We ran r²SCAN on CaZn6Ga2 (space group #123) and found that its modulus of rigidity is 37.0 GPa, its Young's modulus (Y) is 95.1 GPa, its Poisson's ratio σ is 0.29, its density is 6.32 g/cm^3, its K is 73.7 GPa and its universal anisotropy is 0.79.
When La2NH3 (space group C2/m) is calculated with r²SCAN, the shortest La–N distance is 2.38 Å and the shortest La–H distance is 2.46 Å.
We ran r²SCAN on Cu2Ga2Se3S (space group #5) and found that its absolute value of the nuclear quadrupole coupling constant of gallium is 1.78 MHz, its highest NQR transition frequency for Ga is 0.957 MHz, its Vzz at the S nucleus is -7.19 ×10²¹ V/m², its quadrupole asymmetry parameter for sulfur is 0.87, its absolute value of the nuclear quadrupole coupling constant of sulfur is 12.1 MHz and its highest NQR transition frequency for S is 6.75 MHz.
When Ag6In3Al (space group P21/m) is calculated with r²SCAN, the cell volume per atom is 18.8 Å^3/atom.
We ran r²SCAN on SmMn2Ge2 (space group I4/mmm) and found that its mean net atomic charge of Sm from Bader analysis is 1.55 e, its mean net atomic charge of Mn from Bader analysis is 0.42 e and its mean net atomic charge of Ge from Bader analysis is -1.19 e.
We ran r²SCAN+rVV10 shifted to the HSE06 gap on RbCaZnCl5 (space group #15) and found that its direct absorption edge (α = 1 μm⁻¹) is 6.29 eV, its theoretical energy difference ΔE (absorption onset minus band gap) is 0.06 eV, its direct absorption edge (α = 10 μm⁻¹) is 6.88 eV, its direct optical absorption coefficient α at λ = 589 nm is 0.00 per μm and its ideal solar conversion efficiency of a 0.5 micron thick PV cell without phonon-assisted absorption is 0.0 %.
We ran r²SCAN+rVV10 on CH5ClN6 (space group #14) and found that its Vzz at the C nucleus is -1.31 ×10²¹ V/m², its quadrupole asymmetry parameter for carbon is 0.72, its Vzz at the Cl nucleus is -3.25 ×10²¹ V/m², its quadrupole asymmetry parameter for chlorine is 0.61, its absolute value of the nuclear quadrupole coupling constant of chlorine is 6.42 MHz and its highest NQR transition frequency for Cl is 3.41 MHz.
We ran r²SCAN + SOC on Sc6Fe2Te (space group #71) and found that its μ₀M_spin is 0.07 T.
We ran r²SCAN+rVV10 on FrCuNpTe3 (space group #63) and found that its energy offset ΔE to the next same-spin valence band is 0.00 eV.
We ran r²SCAN on ramsdellite TiO2 (space group Pnma) and found that its mean net atomic charge of Ti from Bader analysis is 2.35 e and its mean net atomic charge of O from Bader analysis is -1.17 e.
We ran r²SCAN+rVV10 on CrHfSe4 (space group #10) and found that its Fermi-level density of states is 0.42 per eV per atom.
When V2CrCo (space group #123) is calculated with r²SCAN, the cell volume per atom is 12.1 Å^3/atom.
When Sn2AsP (space group #38) is calculated with r²SCAN, the stiffness matrix element C44 is 20.8 GPa, the stiffness matrix element C55 is 22.2 GPa and the stiffness matrix element C66 is 53.8 GPa.
When γ-BIBO (space group #14) is calculated with HSE06, the theoretical minimum direct band gap is 5.11 eV, the theoretical fundamental gap including spin–orbit effects is 4.37 eV and the theoretical SOC-corrected minimum direct gap is 4.37 eV. In experiments on BiB3O6 (C2), the band gap is 4.55 eV (single crystal).
We ran HSE06 on MgZn2O3 (space group #9) and found that its theoretical minimum direct band gap is 3.26 eV and its theoretical fundamental gap including spin–orbit effects is 3.26 eV. Experiment gives MgZn2O3 (alloy, P63mc) a band gap of 3.99 eV (film, optical transmission).
When Sr3Mn2Cu2Sb4 (space group #164) is calculated with r²SCAN+rVV10, the band-gap shift per unit pressure is -36.4 meV/GPa, the theoretical bandgap volume deformation potential αV is 1.85 eV, the theoretical volume deformation potential of the minimum direct band gap is 0.16 eV, the volume scaling exponent of the magnetic moment is 0.19 and the K is 50.8 GPa.